First-principles data

Task: estimate the r²SCAN+rVV10 result for Li2CsAs [Pmmn].
Answer: magnetization M 0.00 μB per atom

Measurements on NaAsS2 (P21/c) find a volume of 23.00 Å³/atom (diffraction).
Q: What does DFT (r2SCAN) give for NaAsS2 [P2_1/c]?
A: The volume is 23.7 Å3/atom.